First-principles data

| compound | space group | case | theory | remark | result | measured |
|---|---|---|---|---|---|---|
| orthorhombic barium tin sulfide Ba8Sn4S15 | Pca21 | r2SCAN+rVV10 optimized structure | B3LYP | - | calculated electronic band gap 3.24 eV | band gap = 2.31 eV (orthorhombic) |
| spinel CoCr2O4 | Fd-3m | - | PBEsol+U | on the crystal relaxed again in that, with a U of 3.32 eV on Co and 2.8 eV on Cr | optical dielectric constant 6.08 | - |
| tetragonal zinc indium telluride (ZnIn2Te4) | I-4 | - | AM05 | - | formation energy per atom -0.34 eV per atom | - |
| double perovskite strontium yttrium tantalate | - | - | PBE+D3 | - | average volume per atom 14.1 Å3/atom | volume = 14.04 Å³/atom (293 K, diffraction) |
| PdTe2 | P-3m1 | - | r2SCAN meta-GGA | - | average volume per atom 25.0 Å3/atom | volume = 23.90 Å³/atom (113 K, diffraction) |
| chalcopyrite AgAlSe2 | I-42d | - | BLYP | - | calculated electronic band gap 1.00 eV | band gap = 2.55 eV (chalcopyrite) |
| chalcopyrite zinc tin phosphide | I-42d | - | RPBE | - | length of lattice vector a 5.761 Å; length of lattice vector c 11.538 Å | a = 5.65, c = 11.3 Å (chalcopyrite, 298 K) |
| gallium antimonide (GaSb) | - | - | optB88-vdW | - | zone-center TO phonon frequency 210 cm^-1 | zone-centre TO phonon = 6.92 THz (cubic) |
| TlCuSe2 | I-42d | - | r2SCAN0 | - | length of lattice vector a 5.851 Å; length of lattice vector c 11.807 Å | a = 5.844, c = 11.65 Å (chalcopyrite, L.T., 298 K) |
| orthorhombic Ca10Ge16B6O51 | Pba2 | - | revPBE+D3 | - | average volume per atom 11.5 Å3/atom | - |
| Heusler Ni2TiIn | - | - | MS2 | - | net magnetization 0.03 μ_B/atom | - |
| LuNi2B2C | I4/mmm | - | vdW-DF-cx | - | B_0 202 GPa | - |